First-principles data

antifluorite lithium oxide, (001) in-plane biaxial strain of +2% by GGA-PBE -> hole mass (harmonic mean over directions) 1.323 m_e, energy relative to the unstrained cell 4.295 meV/atom, mean in-plane stress, positive in tension 3.929 GPa
gamma-VH2 (space group Fm-3m), -1% biaxial strain in the (001) plane by r²SCAN -> resistivity from phonons at 300 K (in the basal plane) 14.46 μΩ cm, resistivity from phonons at 300 K (along c) 12.89 μΩ cm, electron-phonon coupling constant λ 0.353, electrons' mean free path at 300 K 5.186 nm
half-Heusler NiTiSi, +2.4% strain along [001], no Poisson relaxation by DFT-LDA -> computed band gap 0.74 eV
LuRh3B (space group Pm-3m), on the lattice of ScRh3B by GGA-PBE -> density of states within about 0.2 eV of the Fermi level 0.668 states/eV per atom
hexagonal vanadium diboride by GGA-PBEsol -> lattice constant a 2.983 Å, lattice constant c 2.988 Å, density 5.233 g/cm³, mean distance to the nearest neighbour 1.908 Å, mean distance from V to its 12 nearest neighbours 2.280 Å; vs experimental value: a = 2.997, c = 3.056 Å (powder, 300 K, X-ray diffraction), density = 5.1 g/cm³ (AlB2 type, X-ray density)
hexagonal lanthanum oxysulfide, at 4 gigapascals by GGA-PBEsol -> electron effective mass 0.91 electron masses
fcc copper, at 4 gigapascals by GGA-PBEsol -> electron-phonon coupling constant λ 0.112, electrons' mean free path at 300 K 42.48 nm; vs experimental value: Cu (Fm-3m) at ambient pressure: electron–phonon coupling constant = 0.13 (tunnelling)
cubic zinc selenide by HSE06@PBE -> computed smallest direct gap 2.393 eV; vs experimental value: band gap = 2.58 eV (298 K)
CsCl-type InRh by GGA-PBEsol -> density of states within about 0.2 eV of the Fermi level 0.556 states/eV per atom, mean Fermi velocity 3.860 10⁵ m/s, Drude plasma energy (mean over directions) 4.986 eV, resistivity times mean free path, ρλ (mean over directions) 11.93 10⁻¹⁶ Ω m²
zinc-blende boron phosphide (space group No. 216), at 20 gigapascals by GGA-PBE -> elastic constant C44 218.9 GPa, Poisson's ratio (Hill average) 0.186, longitudinal speed of sound in a polycrystal 12.12 km/s, transverse speed of sound in a polycrystal 7.523 km/s, elastic Debye temperature 1124 K; vs experimental value: BP (F-43m) at ambient pressure: Poisson's ratio = 0.19, Debye temperature = 985 K; BP (zincblende, F-43m) at ambient pressure: C44 = 160 GPa (298 K, Brillouin scattering)
ZnCsPS$_{4}$ (space group No. 82) by GGA-PBE (remark: doubtful) -> hole mass (harmonic mean over directions) 1.390 m_e
Nb$_{3}$HfC$_{4}$ (space group No. 221) by GGA-PBEsol -> volume 11.3 Å³ per atom
barium antimonate (BaSb$_{2}$O$_{6}$) (space group No. 162) by HSE06@PBE -> computed smallest direct gap 4.814 eV
L12 Pt$_{3}$Y (space group No. 221), (001) in-plane biaxial strain of +2% by GGA-PBE -> density of states within about 0.2 eV of the Fermi level 0.738 states/eV per atom, mean Fermi velocity 3.829 10⁵ m/s, energy relative to the unstrained cell 9.186 meV/atom, mean in-plane stress, positive in tension 4.020 GPa
NiAs-type scandium monotelluride by GGA-PBEsol -> volume 24.6 Å³ per atom
alpha2-GaTi$_{3}$ by GGA-PBEsol -> shear modulus (Hill average) 55.46 GPa, Young's modulus (Hill average) 145.3 GPa, elastic constant C11 192.3 GPa, elastic constant C12 109.2 GPa, elastic constant C13 73.58 GPa, elastic constant C33 250.6 GPa